Relaxed structures from a DFT study of interstitial Mn in ZnTe (F-43m)

They can include metastable forms and reference structures, such as a clean host or a free molecule. Learned potentials proposed many of the starting structures, and made any amorphous part.

A periodic cell (MnTe27Zn27, charge +3), relaxed in r2SCAN+rVV10:
55
Lattice="9.1221 0 -9.1221 0 9.1221 -9.1221 9.1221 9.1221 0" pbc="T T T"
Zn 18.222 18.222 -18.224
Te 10.596 10.633 -16.729
Te 16.686 16.754 -16.687
Te 13.652 13.688 -16.619
Zn 9.1 6.145 -15.214
Zn 12.095 9.145 -15.226
Te 7.595 10.714 -13.659
Te 13.655 10.688 -13.652
Mn 13.63 13.354 -13.652
Te 10.713 13.685 -13.671
Te 13.662 16.835 -13.656
Te 10.615 7.615 -13.65
Te 16.627 13.696 -13.648
Zn 6.053 6.23 -12.155
Zn 9.059 9.149 -12.184
Zn 9.084 3.067 -12.096
Zn 12.139 6.11 -12.138
Zn 15.231 9.139 -12.089
Zn 12.001 12.11 -11.997
Te 13.667 13.682 -10.71
Te 10.615 4.59 -10.613
Te 7.582 7.627 -10.609
Te 13.649 7.612 -10.613
Te 10.564 10.581 -10.565
Te 16.727 10.637 -10.599
Te 4.542 10.712 -10.604
Te 7.583 13.703 -10.616
Te 10.637 16.752 -10.636
Zn 6.105 3.063 -9.122
Zn 12.098 3.066 -9.077
Zn 2.988 6.137 -9.109
Zn 9.099 6.107 -9.097
Zn 15.217 6.143 -9.095
Zn 6.01 9.149 -9.13
Zn 12.186 9.149 -9.056
Zn 9.091 12.232 -9.085
Te 7.583 4.587 -7.583
Te 4.544 7.609 -7.584
Te 10.612 7.623 -7.581
Te 7.61 10.586 -7.611
Te 13.658 10.711 -7.593
Te 10.619 13.704 -7.581
Zn 6.191 12.137 -6.171
Zn 6.101 0.118 -6.098
Zn 9.128 3.065 -6.105
Zn 6.06 6.11 -6.059
Zn 12.164 6.237 -6.051
Zn 3.029 3.104 -6.05
Zn 9.135 9.149 -6.01
Te 4.539 4.597 -4.538
Te 7.586 7.608 -4.545
Te 10.606 10.71 -4.542
Zn 2.98 0.119 -2.977
Zn 6.053 3.106 -3.024
Zn 9.111 6.138 -2.982

A periodic cell (MnTe27Zn27, charge +3, atomic moments summing to 3.9 μB), relaxed in r2SCAN+rVV10:
55
Lattice="9.1221 0 -9.1221 0 9.1221 -9.1221 9.1221 9.1221 0" pbc="T T T"
Te 10.633 10.626 -16.737
Te 13.681 13.673 -16.728
Te 16.727 16.719 -16.726
Te 10.645 7.591 -13.68
Te 7.599 10.638 -13.679
Te 13.683 10.631 -13.683
Mn 13.665 13.634 -13.697
Te 10.645 13.667 -13.683
Te 16.724 13.668 -13.684
Te 13.683 16.711 -13.683
Zn 9.122 9.131 -12.197
Zn 6.164 6.169 -12.082
Zn 12.071 12.084 -12.052
Te 10.65 4.558 -10.649
Te 7.642 7.624 -10.602
Te 13.68 7.587 -10.649
Te 4.568 10.639 -10.647
Te 10.604 10.585 -10.6
Te 16.732 10.63 -10.632
Te 7.598 13.67 -10.648
Te 13.685 13.675 -10.639
Te 10.64 16.72 -10.639
Zn 6.113 3.017 -9.099
Zn 9.122 6.046 -9.123
Zn 3.007 6.121 -9.096
Zn 6.041 9.127 -9.123
Zn 12.206 9.129 -9.121
Zn 9.123 12.207 -9.122
Te 7.595 4.557 -7.595
Te 4.564 7.587 -7.595
Te 10.597 7.628 -7.649
Te 7.638 10.588 -7.647
Te 13.677 10.639 -7.598
Te 10.647 13.669 -7.598
Zn 12.079 6.183 -6.169
Zn 6.183 12.086 -6.183
Zn 6.114 0.029 -6.113
Zn 9.104 3.016 -6.114
Zn 3.046 3.06 -6.073
Zn 0.025 6.121 -6.115
Zn 6.075 6.093 -6.069
Zn 3.006 9.116 -6.115
Zn 9.122 9.133 -6.047
Te 4.561 4.554 -4.561
Te 7.599 7.591 -4.564
Te 10.645 10.637 -4.567
Zn 3.051 6.094 -3.051
Zn 3.01 0.03 -3.008
Zn 0.023 3.017 -3.007
Zn 6.079 3.061 -3.048
Zn 9.101 6.124 -3.004
Zn 6.12 9.114 -3.003
Zn 3.01 3.016 -0.022
Zn 6.119 6.123 -0.026
Zn 9.121 9.12 -0.001

A periodic cell (MnTe27Zn27, charge +1, atomic moments summing to 3.8 μB), relaxed in r2SCAN+rVV10:
55
Lattice="9.1221 0 -9.1221 0 9.1221 -9.1221 9.1221 9.1221 0" pbc="T T T"
Zn 12.15 12.15 -18.241
Te 10.639 10.631 -16.728
Te 13.684 13.673 -16.694
Te 16.725 16.722 -16.724
Te 10.65 7.597 -13.682
Te 7.603 10.643 -13.682
Te 13.686 10.662 -13.679
Te 10.668 13.674 -13.682
Te 16.791 13.659 -13.706
Te 13.656 16.788 -13.71
Mn 13.729 13.731 -13.637
Zn 6.086 6.107 -12.174
Zn 9.1 9.1 -12.188
Zn 12.094 12.101 -12.058
Te 7.582 7.576 -10.662
Te 10.651 4.557 -10.64
Te 13.682 7.593 -10.642
Te 4.563 10.643 -10.641
Te 10.596 10.588 -10.62
Te 16.731 10.631 -10.639
Te 7.599 13.677 -10.643
Te 13.658 13.658 -10.59
Te 10.642 16.722 -10.643
Zn 6.11 3.014 -9.099
Zn 3.009 6.108 -9.095
Zn 9.099 6.057 -9.147
Zn 15.216 6.098 -9.122
Zn 6.058 9.101 -9.144
Zn 12.184 9.121 -9.12
Zn 9.12 12.189 -9.122
Zn 9.123 18.238 -9.122
Te 7.603 4.559 -7.596
Te 4.562 7.596 -7.598
Te 10.596 7.612 -7.648
Te 7.621 10.591 -7.646
Te 13.677 10.64 -7.603
Te 10.642 13.669 -7.601
Zn 6.11 0.033 -6.114
Zn 3.045 3.048 -6.077
Zn 9.122 3.028 -6.096
Zn 0.029 6.111 -6.113
Zn 6.079 6.082 -6.077
Zn 12.107 6.188 -6.132
Zn 3.033 9.126 -6.092
Zn 9.123 9.123 -6.062
Zn 6.194 12.108 -6.139
Te 4.561 4.556 -4.562
Te 7.602 7.594 -4.563
Te 10.641 10.64 -4.567
Zn 3.008 0.034 -3.012
Zn 0.028 3.014 -3.012
Zn 6.08 3.05 -3.043
Zn 3.048 6.081 -3.043
Zn 9.119 6.098 -3.027
Zn 6.096 9.121 -3.027

A periodic cell (MnTe27Zn27, charge -1, atomic moments summing to 2.5 μB), relaxed in r2SCAN+rVV10 with forces of up to 0.16 eV/Å left:
55
Lattice="9.1221 0 -9.1221 0 9.1221 -9.1221 9.1221 9.1221 0" pbc="T T T"
Te 13.747 13.514 -16.855
Te 10.587 10.74 -16.603
Te 16.593 16.656 -16.597
Zn 12.322 15.106 -15.381
Te 13.766 10.507 -13.779
Te 16.85 13.52 -13.755
Te 13.808 16.598 -13.79
Te 10.649 7.583 -13.7
Te 7.62 10.688 -13.657
Te 10.866 13.738 -13.694
Zn 12.302 12.045 -12.283
Zn 15.391 15.099 -12.304
Zn 9.146 9.135 -12.178
Zn 12.158 18.02 -12.19
Zn 6.07 12.182 -12.129
Zn 9.217 15.347 -11.887
Mn 11.687 15.497 -11.711
Te 13.708 13.737 -10.833
Te 10.657 4.51 -10.658
Te 7.632 7.557 -10.705
Te 4.559 10.55 -10.745
Te 10.697 10.656 -10.695
Te 13.694 7.588 -10.646
Te 16.601 10.738 -10.597
Te 7.617 13.68 -10.634
Te 10.398 17.314 -10.346
Zn 6.054 9.067 -9.183
Zn 3.019 12.02 -9.197
Zn 11.888 15.304 -9.23
Zn 5.987 3.198 -9.107
Zn 9.156 6.084 -9.145
Zn 12.179 9.139 -9.138
Zn 9.14 12.153 -9.142
Zn 6.082 15.17 -9.146
Zn 8.747 0.235 -8.757
Te 4.511 7.535 -7.688
Te 7.659 10.524 -7.674
Te 7.599 4.627 -7.589
Te 10.708 7.559 -7.621
Te 13.663 10.684 -7.609
Te 10.631 13.669 -7.612
Zn 3.03 9.076 -6.162
Zn 6.155 12.072 -6.156
Zn 3.012 3.06 -6.062
Zn 6.07 6.167 -6.073
Zn 9.171 9.076 -6.064
Zn 9.148 15.173 -6.087
Zn 6.054 0.084 -6.037
Zn 9.124 3.207 -5.967
Te 4.571 4.569 -4.569
Te 10.724 10.558 -4.565
Te 7.675 7.553 -4.515
Zn 3.046 6.071 -3.044
Zn 6.146 9.085 -3.036
Zn 9.192 12.032 -3.02

A periodic cell (MnTe27Zn27, charge -1, atomic moments summing to 3.6 μB), relaxed in r2SCAN+rVV10 with forces of up to 0.23 eV/Å left:
55
Lattice="9.1221 0 -9.1221 0 9.1221 -9.1221 9.1221 9.1221 0" pbc="T T T"
Te 13.808 13.701 -16.765
Te 16.787 16.791 -16.758
Te 10.687 10.736 -16.721
Zn 12.226 9.255 -15.177
Zn 12.357 15.107 -15.057
Te 13.839 10.766 -13.784
Te 16.926 13.691 -13.848
Te 10.698 7.683 -13.697
Te 7.626 10.633 -13.67
Te 13.728 16.878 -13.704
Te 10.49 13.752 -13.619
Mn 13.126 13.347 -13.148
Zn 14.981 14.84 -12.473
Zn 8.949 8.933 -12.162
Zn 15.228 9.246 -12.183
Zn 11.825 11.806 -11.862
Te 7.412 7.316 -10.786
Te 10.691 4.594 -10.665
Te 13.722 7.671 -10.676
Te 16.751 10.759 -10.678
Te 7.625 13.715 -10.652
Te 4.604 10.658 -10.638
Te 10.655 16.825 -10.65
Te 10.395 10.328 -10.446
Te 13.461 13.615 -10.4
Zn 9.104 6.12 -9.161
Zn 6.127 9.016 -9.233
Zn 9.144 0.127 -9.142
Zn 6.073 3.082 -9.12
Zn 2.988 6.205 -9.057
Zn 9.105 12.189 -9.101
Zn 12.177 9.015 -9.008
Te 7.672 10.51 -7.706
Te 7.603 4.568 -7.596
Te 4.561 7.667 -7.579
Te 13.694 10.637 -7.628
Te 10.66 13.692 -7.631
Te 10.712 7.428 -7.532
Zn 6.308 12.147 -6.228
Zn 6.112 0.07 -6.12
Zn 3.064 3.062 -6.111
Zn 9.118 3.069 -6.064
Zn 6.092 6.118 -6.097
Zn 0.126 6.157 -6.146
Zn 9.21 9.071 -6.125
Te 4.579 4.575 -4.579
Te 7.58 7.672 -4.577
Te 10.667 10.645 -4.609
Zn 3.082 0.086 -3.074
Zn 0.078 3.104 -3.115
Zn 6.106 3.067 -3.053
Zn 3.076 6.135 -3.061
Zn 9.07 6.229 -3.002
Zn 3.112 3.117 -0.012
Zn 6.135 6.162 -0.041

A periodic cell (MnTe27Zn27, charge -3, atomic moments summing to 2.2 μB), relaxed in r2SCAN+rVV10 with forces of up to 0.14 eV/Å left:
55
Lattice="9.1221 0 -9.1221 0 9.1221 -9.1221 9.1221 9.1221 0" pbc="T T T"
Te 13.78 13.639 -16.833
Te 16.807 16.761 -16.789
Te 10.685 10.651 -16.732
Zn 6.249 9.194 -15.242
Zn 9.179 12.149 -15.234
Zn 15.186 12.184 -15.135
Te 10.782 13.789 -14.029
Te 13.877 16.784 -13.785
Te 10.72 7.66 -13.703
Te 16.838 13.688 -13.725
Te 7.68 10.721 -13.638
Te 13.586 10.843 -13.537
Zn 6.295 6.157 -12.251
Zn 9.203 9.158 -12.161
Zn 15.157 9.261 -12.196
Zn 9.295 15.32 -12.058
Zn 6.032 12.101 -12.018
Zn 11.991 12.544 -11.851
Mn 11.65 14.998 -11.861
Te 4.466 10.476 -10.799
Te 16.716 10.741 -10.658
Te 10.71 4.58 -10.612
Te 7.699 7.69 -10.626
Te 13.707 7.653 -10.639
Te 10.634 10.652 -10.571
Te 7.59 13.668 -10.61
Te 13.907 14.088 -10.559
Zn 10.674 14.02 -9.982
Te 11.113 16.88 -9.986
Zn 6.082 3.207 -9.18
Zn 3.154 12.052 -9.199
Zn 9.185 6.149 -9.099
Zn 5.928 9.083 -9.13
Zn 12.195 9.185 -9.099
Zn 8.999 12.064 -8.97
Te 7.662 4.616 -7.574
Te 10.694 7.691 -7.576
Te 13.778 10.7 -7.628
Te 4.554 7.513 -7.544
Te 7.466 10.54 -7.541
Te 10.607 13.534 -7.428
Zn 12.404 6.174 -6.241
Zn 0.066 6.153 -6.103
Zn 3.229 9.209 -6.088
Zn 3.157 2.976 -5.989
Zn 6.174 6.215 -6.035
Zn 9.121 9.193 -6.014
Te 4.65 4.575 -4.524
Te 10.724 10.583 -4.466
Te 7.644 7.662 -4.41
Zn 11.243 8.104 -3.645
Zn 3.076 6.106 -3.051
Zn 0.075 3.07 -3.033
Zn 9.158 9.175 -0.142
Zn 6.128 6.11 -0.019

A periodic cell (MnTe27Zn27, charge -3, atomic moments summing to 3.4 μB), relaxed in r2SCAN+rVV10:
55
Lattice="9.1221 0 -9.1221 0 9.1221 -9.1221 9.1221 9.1221 0" pbc="T T T"
Te 13.882 13.562 -16.867
Te 10.711 10.646 -16.767
Te 16.8 16.722 -16.777
Zn 15.272 18.229 -15.285
Zn 12.398 14.951 -15.189
Zn 14.099 13.138 -14.132
Te 16.855 13.515 -13.891
Te 10.66 7.584 -13.716
Te 13.748 10.477 -13.73
Te 7.629 10.608 -13.702
Te 10.372 13.71 -13.676
Te 13.706 16.88 -13.709
Mn 12.685 14.551 -12.718
Zn 15.159 14.906 -12.417
Zn 12.263 12.123 -12.299
Zn 6.11 12.134 -12.181
Zn 9.109 9.065 -12.145
Te 7.553 7.43 -10.791
Te 10.688 4.541 -10.68
Te 13.724 7.595 -10.66
Te 10.676 10.611 -10.701
Te 16.797 10.643 -10.685
Te 10.714 16.668 -10.702
Te 4.621 10.589 -10.649
Te 7.625 13.639 -10.639
Te 13.64 13.675 -10.398
Zn 9.168 6.131 -9.176
Zn 6.264 9.078 -9.181
Zn 3.123 12.175 -9.17
Zn 6.132 15.205 -9.167
Zn 9.209 18.214 -9.188
Zn 6.154 2.991 -9.137
Zn 12.149 9.098 -9.132
Zn 9.132 12.039 -9.121
Zn 3.026 6.105 -9.012
Te 7.65 4.568 -7.648
Te 10.779 7.467 -7.582
Te 4.622 7.621 -7.633
Te 7.597 10.624 -7.592
Te 13.715 10.619 -7.637
Te 10.648 13.638 -7.616
Zn 9.188 9.091 -6.25
Zn 9.112 2.971 -6.155
Zn 6.124 6.088 -6.117
Zn 3.072 9.094 -6.117
Zn 12.194 12.135 -6.111
Zn 9.165 15.179 -6.107
Te 4.6 4.543 -4.593
Te 7.636 7.633 -4.616
Te 10.668 10.594 -4.612
Zn 3.07 0.036 -3.062
Zn 0.061 3.054 -3.116
Zn 3.078 6.088 -3.072
Zn 6.139 9.104 -3.055
Zn 9.008 6.115 -3.017

A periodic cell (MnTe27Zn27, charge -2, atomic moments summing to 3 μB), relaxed in r2SCAN+rVV10 with forces of up to 0.14 eV/Å left:
55
Lattice="9.1221 0 -9.1221 0 9.1221 -9.1221 9.1221 9.1221 0" pbc="T T T"
Te 13.779 13.63 -16.82
Te 10.69 10.667 -16.689
Te 16.773 16.75 -16.746
Zn 12.412 15.248 -15.311
Zn 6.22 9.192 -15.207
Zn 15.2 12.161 -15.147
Te 10.847 13.668 -13.918
Te 10.711 7.65 -13.693
Te 16.842 13.671 -13.736
Te 13.852 16.759 -13.733
Te 7.67 10.721 -13.629
Te 13.638 10.753 -13.576
Zn 6.322 6.133 -12.245
Zn 9.199 9.159 -12.159
Zn 15.182 9.224 -12.159
Zn 9.181 3.082 -12.133
Zn 9.281 15.373 -12.053
Zn 6.037 12.126 -12.025
Zn 12.084 12.43 -11.914
Mn 11.666 15.2 -11.902
Te 4.467 10.502 -10.813
Te 13.884 13.913 -10.672
Te 10.71 4.574 -10.605
Te 13.7 7.639 -10.627
Te 7.684 7.682 -10.618
Te 10.649 10.66 -10.567
Te 16.731 10.722 -10.633
Te 7.597 13.697 -10.62
Zn 10.669 14.003 -10.088
Te 11.109 16.935 -9.99
Zn 9.129 0.065 -9.162
Zn 3.151 12.053 -9.194
Zn 6.121 3.174 -9.114
Zn 9.201 6.156 -9.112
Zn 5.905 9.093 -9.144
Zn 12.198 9.161 -9.081
Zn 9.008 12.096 -8.978
Te 7.659 4.656 -7.564
Te 4.545 7.486 -7.591
Te 7.468 10.548 -7.585
Te 13.765 10.688 -7.607
Te 10.707 7.648 -7.542
Te 10.627 13.588 -7.487
Zn 9.127 3.05 -6.119
Zn 0.071 6.143 -6.098
Zn 3.224 9.152 -6.1
Zn 9.099 9.19 -6.062
Zn 3.154 3.038 -6.027
Zn 6.135 6.226 -6.025
Te 4.641 4.589 -4.521
Te 10.667 10.653 -4.544
Te 7.647 7.666 -4.439
Zn 11.263 8.315 -3.614
Zn 3.069 6.105 -3.043
Zn 6.118 6.108 -0.01

A periodic cell (MnTe27Zn27, atomic moments summing to 3.2 μB), relaxed in r2SCAN+rVV10:
55
Lattice="9.1221 0 -9.1221 0 9.1221 -9.1221 9.1221 9.1221 0" pbc="T T T"
Te 13.729 13.675 -16.792
Te 10.641 10.649 -16.726
Te 16.729 16.731 -16.731
Zn 12.17 9.159 -15.198
Zn 9.133 12.17 -15.2
Zn 12.224 15.217 -15.175
Te 10.649 7.601 -13.696
Te 7.614 10.648 -13.681
Te 13.677 10.722 -13.679
Mn 13.66 13.73 -13.683
Te 16.775 13.67 -13.725
Te 13.688 16.865 -13.681
Te 10.621 13.661 -13.627
Zn 12.164 6.09 -12.168
Zn 9.086 9.08 -12.181
Zn 15.203 9.159 -12.17
Zn 15.157 15.197 -12.217
Zn 9.119 15.206 -12.131
Zn 12.051 12.109 -12.032
Te 10.645 4.558 -10.651
Te 7.566 7.537 -10.671
Te 13.689 7.604 -10.656
Te 10.595 10.543 -10.595
Te 4.563 10.644 -10.643
Te 16.727 10.65 -10.642
Te 7.612 13.662 -10.64
Te 13.635 13.664 -10.598
Te 10.638 16.729 -10.638
Zn 6.062 9.091 -9.153
Zn 9.124 0.012 -9.122
Zn 6.084 3.04 -9.114
Zn 3.01 6.092 -9.103
Zn 9.12 6.077 -9.124
Zn 12.182 9.081 -9.084
Zn 9.116 12.148 -9.114
Te 7.599 4.557 -7.596
Te 10.662 7.542 -7.571
Te 4.556 7.601 -7.592
Te 7.623 10.561 -7.629
Te 13.678 10.643 -7.607
Te 10.636 13.663 -7.611
Zn 6.177 12.155 -6.186
Zn 6.114 0.047 -6.108
Zn 3.041 3.049 -6.081
Zn 6.083 6.091 -6.076
Zn 9.15 9.094 -6.06
Zn 9.138 15.213 -6.119
Te 4.561 4.557 -4.562
Te 10.638 10.645 -4.567
Te 7.598 7.598 -4.55
Zn 3.011 0.043 -3.016
Zn 0.007 3.037 -3.042
Zn 6.085 3.048 -3.042
Zn 3.037 3.036 -0.012
Zn 6.122 6.101 -0.029

A periodic cell (MnTe27Zn27, atomic moments summing to 4.3 μB), relaxed in r2SCAN+rVV10:
55
Lattice="9.1221 0 -9.1221 0 9.1221 -9.1221 9.1221 9.1221 0" pbc="T T T"
Te 10.642 10.65 -16.724
Te 13.71 13.675 -16.708
Te 16.728 16.732 -16.721
Zn 12.162 9.14 -15.206
Te 10.653 7.611 -13.681
Te 7.615 10.658 -13.675
Te 13.685 10.668 -13.679
Mn 13.66 13.579 -13.685
Te 10.658 13.672 -13.659
Te 16.849 13.659 -13.734
Te 13.655 16.868 -13.707
Zn 15.083 15.114 -12.286
Zn 12.168 6.093 -12.161
Zn 9.061 9.066 -12.173
Zn 15.216 9.138 -12.153
Zn 12.087 12.099 -12.003
Te 7.514 7.501 -10.729
Te 10.651 4.565 -10.637
Te 13.687 7.605 -10.643
Te 10.568 10.552 -10.603
Te 4.573 10.661 -10.627
Te 16.732 10.651 -10.64
Te 7.607 13.687 -10.64
Te 10.646 16.733 -10.642
Te 13.628 13.655 -10.52
Zn 9.083 6.085 -9.164
Zn 6.077 9.072 -9.178
Zn 9.123 0.009 -9.123
Zn 6.094 3.029 -9.093
Zn 12.167 3.057 -9.11
Zn 3.009 6.111 -9.078
Zn 15.218 6.101 -9.124
Zn 12.177 9.112 -9.101
Zn 9.125 12.181 -9.122
Te 7.642 10.562 -7.67
Te 7.608 4.565 -7.598
Te 4.564 7.611 -7.593
Te 10.614 7.587 -7.629
Te 13.679 10.641 -7.604
Te 10.643 13.676 -7.603
Zn 6.109 0.059 -6.102
Zn 3.046 3.05 -6.08
Zn 9.131 3.054 -6.079
Zn 0.048 6.108 -6.112
Zn 6.086 6.093 -6.08
Zn 12.165 6.18 -6.082
Zn 9.143 9.114 -6.069
Zn 6.237 12.108 -6.148
Te 4.561 4.562 -4.562
Te 7.604 7.604 -4.558
Te 10.643 10.642 -4.567
Zn 3.021 0.067 -3.011
Zn 0.036 3.032 -3.033
Zn 6.085 3.06 -3.038
Zn 9.122 6.101 -3.029

A periodic cell (MnTe27Zn27, charge +2, atomic moments summing to 4.6 μB), relaxed in r2SCAN+rVV10:
55
Lattice="9.1221 0 -9.1221 0 9.1221 -9.1221 9.1221 9.1221 0" pbc="T T T"
Te 10.614 10.654 -16.707
Te 13.656 13.706 -16.696
Te 16.707 16.757 -16.697
Zn 9.121 6.143 -15.212
Zn 12.107 9.126 -15.211
Te 10.623 7.614 -13.652
Te 7.578 10.678 -13.651
Te 13.663 10.659 -13.659
Te 10.625 13.706 -13.658
Mn 13.636 13.679 -13.686
Te 16.694 13.7 -13.656
Te 13.659 16.751 -13.659
Zn 9.095 9.15 -12.18
Zn 9.12 3.037 -12.103
Zn 12.146 6.103 -12.143
Zn 6.136 6.201 -12.058
Zn 15.223 9.128 -12.097
Zn 12.051 12.102 -12.038
Te 10.621 4.587 -10.622
Te 13.657 7.615 -10.623
Te 7.614 7.663 -10.579
Te 10.577 10.619 -10.581
Te 4.544 10.676 -10.623
Te 16.709 10.659 -10.608
Te 7.577 13.703 -10.623
Te 13.662 13.701 -10.623
Te 10.626 16.756 -10.611
Zn 9.1 0.025 -9.098
Zn 6.095 3.039 -9.075
Zn 12.105 3.038 -9.115
Zn 2.985 6.142 -9.073
Zn 9.094 6.071 -9.102
Zn 15.226 6.154 -9.114
Zn 6.011 9.15 -9.101
Zn 12.185 9.157 -9.098
Zn 9.099 12.226 -9.096
Te 7.579 4.587 -7.573
Te 4.544 7.615 -7.572
Te 10.57 7.668 -7.629
Te 7.612 10.618 -7.622
Te 13.655 10.674 -7.572
Te 10.623 13.697 -7.573
Zn 6.096 0.065 -6.086
Zn 9.088 3.038 -6.09
Zn 6.056 6.104 -6.05
Zn 12.052 6.226 -6.142
Zn 6.158 12.102 -6.148
Zn 3.028 3.084 -6.047
Zn 9.098 9.156 -6.018
Te 4.54 4.587 -4.537
Te 7.576 7.616 -4.542
Te 10.622 10.672 -4.546
Zn 2.986 0.065 -2.982
Zn 6.053 3.087 -3.022
Zn 9.084 6.157 -2.97

A periodic cell (MnTe27Zn27, charge +2, atomic moments summing to 4.5 μB), relaxed in r2SCAN+rVV10:
55
Lattice="9.1221 0 -9.1221 0 9.1221 -9.1221 9.1221 9.1221 0" pbc="T T T"
Zn 9.113 9.101 -18.203
Zn 15.213 15.2 -18.215
Te 10.643 10.638 -16.729
Te 13.673 13.672 -16.723
Te 16.715 16.706 -16.709
Zn 6.1 9.099 -15.185
Zn 12.123 9.097 -15.203
Zn 9.111 12.082 -15.198
Zn 15.208 12.186 -15.197
Zn 12.246 15.215 -15.187
Zn 18.235 15.196 -15.199
Te 10.622 7.584 -13.684
Te 7.58 10.636 -13.667
Te 13.657 10.633 -13.717
Te 16.717 13.677 -13.682
Te 13.679 16.735 -13.654
Te 10.674 13.633 -13.627
Zn 9.111 3.066 -12.167
Zn 6.096 6.084 -12.179
Zn 12.131 6.076 -12.184
Zn 9.104 9.1 -12.186
Zn 3.038 9.137 -12.14
Zn 9.109 15.216 -12.055
Zn 15.052 9.258 -12.018
Zn 12.26 12.047 -12.033
Te 10.641 4.547 -10.641
Te 7.573 7.611 -10.646
Te 13.661 7.551 -10.632
Te 4.556 10.642 -10.64
Te 10.581 10.628 -10.638
Te 16.749 10.634 -10.626
Te 7.579 13.67 -10.632
Te 13.667 13.717 -10.638
Te 10.645 16.736 -10.624
Zn 9.112 6.09 -9.213
Zn 12.267 9.248 -9.232
Zn 15.065 12.048 -9.226
Zn 6.064 9.137 -9.121
Zn 9.103 12.189 -9.096
Zn 12.124 15.206 -9.09
Te 7.539 4.504 -7.652
Te 4.54 7.609 -7.614
Te 10.664 7.63 -7.628
Te 7.577 10.646 -7.605
Te 10.628 13.672 -7.591
Te 13.67 10.628 -7.546
Zn 3.013 3.066 -6.061
Zn 5.987 6.098 -6.079
Mn 9.087 6.073 -6.064
Zn 9.114 9.228 -6.067
Te 4.554 4.551 -4.553
Te 7.544 7.646 -4.504
Te 10.645 10.648 -4.532
Zn 6.066 3.045 -3.03
Zn 3.042 3.041 -0.001

A periodic cell (MnTe27Zn27, charge +1, atomic moments summing to 3.8 μB), relaxed in r2SCAN+rVV10:
55
Lattice="9.1221 0 -9.1221 0 9.1221 -9.1221 9.1221 9.1221 0" pbc="T T T"
Te 13.641 13.729 -16.76
Te 10.659 10.615 -16.712
Te 16.721 16.716 -16.718
Zn 9.113 12.159 -15.188
Zn 15.305 12.257 -15.183
Zn 12.072 9.012 -15.114
Te 7.59 10.62 -13.684
Te 10.632 13.668 -13.685
Te 13.679 16.715 -13.683
Te 10.582 7.527 -13.641
Te 13.638 10.581 -13.64
Te 16.734 13.69 -13.645
Zn 9.096 9.125 -12.151
Zn 6.087 12.158 -12.16
Zn 12.122 12.166 -12.155
Zn 9.121 15.187 -12.158
Zn 15.151 15.191 -12.152
Te 10.585 4.559 -10.67
Te 7.59 7.556 -10.657
Te 10.639 10.608 -10.65
Te 13.669 7.581 -10.643
Te 4.546 10.62 -10.619
Te 16.711 10.61 -10.638
Te 13.67 13.647 -10.638
Te 7.599 13.664 -10.646
Te 10.637 16.698 -10.644
Zn 12.097 3.1 -9.179
Zn 9.15 12.171 -9.163
Zn 9.096 6.074 -9.094
Zn 6.129 9.071 -9.149
Zn 12.161 9.115 -9.12
Zn 15.193 12.138 -9.12
Zn 12.144 15.181 -9.135
Zn 9.122 18.217 -9.133
Te 7.587 4.526 -7.602
Te 4.55 7.585 -7.586
Te 10.635 7.583 -7.613
Te 7.666 10.6 -7.628
Te 13.674 10.618 -7.604
Te 10.64 13.658 -7.599
Mn 4.669 10.791 -7.358
Zn 6.09 6.05 -6.062
Zn 12.124 6.104 -6.053
Zn 9.14 9.072 -6.054
Zn 15.195 9.12 -6.083
Zn 12.163 12.143 -6.082
Zn 9.104 15.179 -6.108
Te 4.549 4.529 -4.556
Te 7.603 7.565 -4.56
Te 10.639 10.622 -4.562
Zn 3.054 6.056 -3.029
Zn 6.1 9.069 -3.029
Zn 12.141 9.098 -3.043
Zn 9.106 12.11 -3.041
Zn 6.112 6.103 -0.034

A periodic cell (MnTe27Zn27, charge +1, atomic moments summing to 3.8 μB), relaxed in r2SCAN+rVV10:
55
Lattice="9.1221 0 -9.1221 0 9.1221 -9.1221 9.1221 9.1221 0" pbc="T T T"
Te 16.707 16.694 -16.75
Te 10.615 10.623 -16.747
Te 13.668 13.663 -16.747
Zn 12.101 9.14 -15.195
Zn 15.151 12.167 -15.2
Te 10.623 7.574 -13.699
Te 7.578 10.628 -13.727
Te 13.665 10.619 -13.696
Te 16.734 13.635 -13.724
Te 10.632 13.653 -13.709
Te 13.676 16.694 -13.699
Zn 9.118 9.148 -12.233
Zn 12.137 12.143 -12.186
Zn 15.247 15.125 -12.239
Te 10.625 4.547 -10.668
Te 7.637 7.559 -10.707
Te 13.669 7.581 -10.661
Te 10.626 10.616 -10.663
Te 16.71 10.614 -10.669
Te 4.516 10.684 -10.695
Te 7.591 13.669 -10.663
Te 13.68 13.669 -10.655
Te 10.651 16.701 -10.662
Mn 4.836 7.838 -10.402
Zn 9.136 12.175 -9.171
Zn 12.108 3.054 -9.114
Zn 9.114 6.041 -9.122
Zn 12.146 9.103 -9.146
Zn 15.204 12.131 -9.13
Zn 12.115 15.143 -9.084
Zn 6.181 9.284 -8.992
Te 7.583 4.535 -7.622
Te 4.515 7.563 -7.553
Te 10.625 7.577 -7.627
Te 13.661 10.616 -7.629
Te 10.622 13.646 -7.6
Te 7.668 10.701 -7.543
Zn 9.107 3.033 -6.107
Zn 6.096 6.043 -6.076
Zn 12.135 6.055 -6.11
Zn 9.129 9.075 -6.079
Zn 15.194 9.112 -6.118
Zn 12.18 12.155 -6.097
Zn 9.108 15.208 -6.104
Te 4.543 4.55 -4.573
Te 7.593 7.581 -4.571
Te 10.617 10.642 -4.599
Zn 6.101 3.053 -3.098
Zn 3.028 6.079 -3.052
Zn 9.118 6.051 -3.074
Zn 6.064 9.105 -3.057
Zn 12.111 9.15 -3.117
Zn 9.114 12.146 -3.038
Zn 6.064 6.069 -0.025
Zn 9.101 9.112 -0.013
